Calculated properties

SCAN0 predicts that orthorhombic PbMgSe2 (Pmc2_1) (on the lattice of PbCdSe2) has a calculated bandgap energy of 3.29 eV. DFT-PBEsol gives tetragonal Nb4CrMn3 (P4/mmm) a volume of 14.0 Å3/atom. SevenNet-l3i5 (machine-learned potential) predicts that tetragonal VCrPt6 (P4/mmm) (remark: without LO-TO splitting) has a maximum zone-center phonon frequency (no LO-TO splitting) of 248 cm-1. DFT-HSE06 gives IrCo2PdGa4 (C2) a near-Fermi-level density of states (DOS, window half-width ≈ 0.4 eV) of 0.251 states/eV per atom, a spin polarisation near the Fermi level of -4.09 % and a highest spin magnetic moment among all atomic sites of 1.680 μB. DFT-PBEsol predicts that magnesium aluminium oxide spinel (-0.75% uniaxial strain along [111]) has a 50th-percentile optical transition energy of 12.53 eV, a ΔE vs. the undeformed cell of 0.642 meV/atom and a σ_uniaxial (tensile > 0) of -2.582 GPa. DFT-r2SCAN gives ZnMoO4 (Cmcm) a density of 4.764 g/cm³, a ⟨dNN⟩ of 1.815 Å, a unit-cell edge length a of 5.765 Å, a b-axis length of 8.593 Å, a lattice parameter c of 6.341 Å and a ⟨dNN⟩ (Zn site, 4-fold coordination) of 2.085 Å. As measured, ZnMoO4 (P-1) has a density of 4.34 g/cm³. PET-OMat-S (machine-learned potential) gives tetragonal WCoCu (I4mm) a volume of 12.8 Å3/atom. r²SCAN+D3(BJ) gives monoclinic C10H6B2F4N4 (C2/m) a volume of 10.3 Å3/atom. Experimentally, it has a volume of 11.02 Å³/atom (295 K, diffraction). DFT-r2SCAN gives tetragonal LuPt2Al2 (P4/nmm) a unit-cell edge length a of 4.081 Å, a lattice parameter c of 10.66 Å, a density of 11.58 g/cm³, a ⟨dNN⟩ of 2.591 Å, a minimum first-shell distance around Al of 2.422 Å and a distance from aluminum to the furthest atom in its first coordination sphere of 2.529 Å. DFT-r2SCAN gives ferrocene (C10H10Fe) (P2_1/c) (at 4 GPa) a calculated minimum vertical band gap of 3.131 eV. DFT-PBEsol predicts that LiAg2PSe4 (I-4) has a mh* (harmonic average over directions) of 0.859 m0. HSE06+D3 gives monoclinic C6H6BFO2 (P2_1/c) (-1% biaxial strain in the (010) plane) an electron effective mass m* of 2.66 m0. DFT-r2SCAN predicts that Ba2MnZn2As2O2 (I4/mmm) (spins ferromagnetic) (remark: doubtful: it includes the strain energy of another functional's geometry) has a heat of formation of -1.57 eV/atom. r²SCAN+D3(BJ) gives orthorhombic hydrogen chloride (Pnma) (at 1.5 GPa) a volume of 15.9 Å3/atom. In experiments on HCl (Cmc21) at ambient pressure, the volume is 19.77 Å³/atom (diffraction). DFT (LDA) predicts that trigonal TiSTe (P3m1) has a near-Fermi-level density of states (DOS, window half-width ≈ 0.2 eV) of 0.466 states/eV per atom. DFT (LDA) gives C10Br22 (P-1) (remark: doubtful: it includes the strain energy of another functional's geometry) a heat of formation of 0.08 eV/atom. HSE06+D3 predicts that trigonal InGa2TeSe2 (P3m1) (+1% biaxial strain in the (0001) plane) has a volume of 29.0 Å3/atom. DFT-r2SCAN predicts that tetragonal PtCuAl3 (I4mm) has a heat of formation of -0.48 eV/atom. DFT (LDA) predicts that V4ZnC2As (P-6m2) has a calculated bandgap energy of 0.00 eV. rev-vdW-DF2 gives orthorhombic K2PdSe2 (Cmc2_1) (remark: doubtful: it includes the strain energy of another functional's geometry) a heat of formation of -0.89 eV/atom. DFT-PBEsol predicts that AgPbSeF (P4/nmm) (+1% biaxial strain in the (001) plane) has a mh* (harmonic average over directions) of 0.485 m0, a ΔE vs. the undeformed cell of 0.920 meV/atom and a mean in-plane stress (negative in compression) of 0.770 GPa. DFT-r2SCAN predicts that monoclinic TiSSe (Cc) has a density of 3.194 g/cm³ and a ⟨dNN⟩ of 2.313 Å. DFT-r2SCAN gives rhombohedral PtCo3Ga4 (R3) (spins ferromagnetic) a calculated bandgap energy of 0.00 eV. DFT-PBEsol predicts that Bi2SbS2 (C2/m) (on the lattice of Bi2AsS2) has a calculated bandgap energy of 0.00 eV. MACE-MPA-0 (machine-learned potential) predicts that monoclinic CoPdTi2 (Pm) (remark: doubtful) has a G_Hill of 33.88 GPa, an E_VRH of 94.16 GPa, a Poisson's ratio (Voigt–Reuss–Hill average) of 0.390, an isotropic aggregate VP of 5.026 km s⁻¹, a transverse wave speed cT in a polycrystalline solid of 2.137 km s⁻¹ and a Debye temperature from elastic constants of 294.2 K. TASK predicts that tetragonal Sr3Ge2O7 (I4/mmm) (+3% uniaxial strain along [110]) has an electron effective mass m* of 0.42 m0. rev-vdW-DF2 gives monoclinic IrSnTe4 (P2/m) a volume of 28.7 Å3/atom. DFT-r2SCAN predicts that monoclinic yttrium sesquioxide (+1.5% biaxial strain in the (010) plane) has a unit-cell edge length a of 14.16 Å, a b-axis length of 3.450 Å, a lattice parameter c of 8.744 Å, a density of 5.351 g/cm³, a ⟨dNN⟩ of 2.245 Å and a minimum first-shell distance around Y of 2.208 Å. Experimentally, Y2O3 (C2/m) has a = 13.892, b = 3.494, c = 8.614 Å (synchrotron powder XRD, on the paper's own axes). Experimentally, unstrained Y2O3 (monoclinic, C2/m) has a density of 5.43 g/cm³. DFT-r2SCAN predicts that trigonal CoAu3C6N6 (P-31m) has a ⟨dNN⟩ of 1.354 Å. DFT-r2SCAN predicts that orthorhombic BaBiCuTe3 (Cmcm) (remark: doubtful) has a mh* (harmonic average over directions) of 0.742 m0. DFT-HSE06 gives MgCo2Si (Fm-3m) a calculated bandgap energy of 0.00 eV. DFT-r2SCAN predicts that PbGe7 (P-4m2) has a density of 5.967 g/cm³, a ⟨dNN⟩ of 2.506 Å, a unit-cell edge length a of 4.113 Å, a lattice parameter c of 11.77 Å and a ⟨dNN⟩ (Pb site, 4-fold coordination) of 2.670 Å.